Compound	Space group	Case	Theory	Remark	Mean atomic volume [Å3/atom]	experimental value
copper zinc germanium sulfide	Ama2	(001) in-plane biaxial strain of -1%	DFT-HSE06	-	18.7	-
Ni2AgAl3	P3m1	-	DFT-PBEsol	-	13.7	-
Ti4MoRh3	P4/mmm	-	DFT-PBEsol	-	14.6	-
SiPdGe	Pnma	-	DFT-PBEsol	-	16.5	-
CuBiS	P1	-	optB88-vdW	-	24.8	-
N-Nb2O5	C2/m	-	CHGNet 0.3.0 (machine-learned potential)	-	14.8	Nb2O5 (C2/c): volume 11.91 Å³/atom (diffraction)
Fe2Pd3Ni3	Pmmm	-	DFT-PBEsol	-	12.4	-
VNi7	Fm-3m	-	HISS	doubtful	12.5	-
PbZnTe2	P4/mmm	-	DFT-PBEsol	-	26.4	-
Cr5Al2CN2	R-3m	magnetic ordering: ferromagnetic	DFT-r2SCAN	doubtful	10.9	-
Sr2Fe2CP2	C2/m	-	DFT-PBEsol	-	16.9	-
ordered La2In0.5Ga0.5N	P-6m2	-	DFT-PBEsol	-	23.8	-
Sc3Hf2N4	R-3m	uniaxial strain ε = -0.5% along [0001]	r²SCAN+D3(BJ)-ATM	-	12.8	-
TiFe4In	F-43m	-	PET-OMat-S (machine-learned potential)	-	13.5	-
TiRuAl2	F-43m	(111) in-plane biaxial strain of +0.75%	DFT-r2SCAN	-	14.5	-
Sn6GeC5	P3m1	-	DFT-PBEsol	-	17.9	-
SrBiFeNbO6	R3	(0001) in-plane biaxial strain of -1.5%	DFT-r2SCAN	-	12.9	-
Cu6AlSn	P-6m2	-	GAM	-	13.9	-
SnSi4C3Ge2	Imm2	-	rev-vdW-DF2	-	16.2	-
Zn8S3O2SeTe2	Pmm2	-	SevenNet-l3i5 (machine-learned potential)	-	20.5	-
AgInAl2Te4	I-4	-	AM05	-	30.7	-
carbon dioxide	Pbcn	-	optB88-vdW	-	13.8	CO2 (Pa-3): volume 14.82 Å³/atom (150 K, diffraction)
zirconium dodecaboride	Fm-3m	(111) in-plane biaxial strain of +1.2%	DFT-HSE06	-	7.9	unstrained ZrB12 (Fm-3m): volume 7.82 Å³/atom (293 K, diffraction)
C5H4N2O3Se2	P-1	at 1.5 GPa	PET-OMAD-S+D3(BJ) (machine-learned potential)	-	10.2	-